{"compound": "BaAs₂N", "space_group": "C2/m", "method": "r2SCAN", "density of states within about 0.2 eV of the Fermi level [states/eV per atom]": 0.040}
{"compound": "silicon phosphide", "space_group": "R-3m", "system": "(0001) plane strained biaxially by +1%", "method": "r2SCAN+D3(BJ)", "volume [Å³/atom]": 20.5, "measured": "unstrained SiP (Cmc21): volume 20.64 Å³/atom (293 K, diffraction)"}
{"compound": "aluminum antimonide", "method": "HSE06", "computed smallest direct gap [eV]": 2.216, "measured": "smallest direct gap 2.3 eV (zincblende, 0 K, at zone centre)"}
{"compound": "HfZrBr₈", "space_group": "P2", "method": "B3PW91", "remark": "doubtful: it includes the strain energy of another functional's geometry", "energy of mixing from ZrBr4 and HfBr4 in the P2/c structure [meV/atom]": -0.135}